DFT results

Compound & Space group & System & Theory & Remark & Calculated energy gap [eV] & expt. \\
\hline
Ga2P2Sr & P63/mmc & - & GGA-PBEsol & - & 0.18 & - \\
potassium hexachloroniobate(V) & F-43m & +0.8% (001) biaxial strain & LDA & - & 1.74 & - \\
ordered AlSb0.25As0.75 & P3m1 & - & PBE0 & - & 2.07 & - \\
CdGa9 & Amm2 & 2.5 GPa & LDA & - & 0.00 & - \\
wurtzite mercury(II) telluride & - & - & PBE0 & doubtful: the k-mesh, or the interpolation on it, may be too coarse & 0.62 & HgTe (phase not stated): band gap 0.0 eV (zero-gap material) \\
Se5TaV & I4mm & 4 GPa & SCAN & - & 0.00 & - \\
SiO2 & Ima2 & - & r²SCAN & - & 6.35 & SiO2 (phase not stated): band gap 9.0 eV (300 K) \\
PtRhW6 & P4/mmm & -2% (001) biaxial strain & LAK & - & 0.00 & - \\
zinc-blende InP & F-43m & -2% biaxial strain in the (001) plane & GW (G₀W₀@PBEsol) & - & 1.21 & unstrained InP (zinc-blende, F-43m): band gap 1.29 eV \\
O7ScSi2Y & C2 & - & GGA-PBE & - & 4.61 & - \\
ordered AlIn0.5Ga0.5O3 & P-3m1 & +2.25% [0001] uniaxial strain, lateral dimensions fixed & PBE0@PBE & - & 5.16 & - \\
ordered Sc0.5In0.5N & R-3m & - & MS2 & - & 2.25 & - \\
scheelite-type NaO4I & I41/a & -3% biaxial strain in the (001) plane & optB88-vdW & - & 1.35 & - \\
Pb2SSe & P21/m & +2.4% uniaxial strain along [001], other dimensions held & GGA-PBE & - & 0.41 & unstrained PbS0.5Se0.5 (alloy, Fm-3m): band gap 0.33 eV (300 K) \\
Bi4GeTe7 & P-3m1 & +1.5% (0001) biaxial strain & HSE03 & doubtful: the step to a band edge, which was taken from another method's bands, may not hold here & 0.54 & unstrained Bi4GeTe7 (P-3m1): band gap 0.21 eV (powder, temperature dependence of resistivity in the intrinsic region) \\
cubic strontium tin oxide & - & - & vdW-DF-cx & - & 0.84 & SrSnO3 (orthorhombic perovskite, Pnma): band gap 4.27 eV (indirect) \\
Ge6Si5Sn & Pm & +0.8% uniaxial strain parallel to [100] & HSE06@PBE & - & 0.80 & - \\
TiZrGe & Cmcm & -2.4% biaxial strain in the (001) plane & GGA-PBEsol & - & 0.00 & - \\
wurtzite BP & P63mc & -1% biaxial strain in the (0001) plane & HSE06@PBE & - & 1.66 & unstrained BP (F-43m): band gap 2.0 eV (300 K) \\
GaAs & P63/mmc & at 1.5 GPa & LDA & - & 0.00 & GaAs (ZnS type, F-43m) at ambient pressure: band gap 1.35 eV (298 K) \\
InAlPAs & Pm & - & LDA & - & 0.93 & - \\
CGeSi2 & P3m1 & - & r²SCAN+D3(BJ) & - & 0.00 & - \\
ordered InSe0.5S0.5 & P3m1 & - & HSE06@PBE & - & 1.09 & - \\
PbCd4S5 & C2/m & - & GGA-PBEsol & - & 0.51 & - \\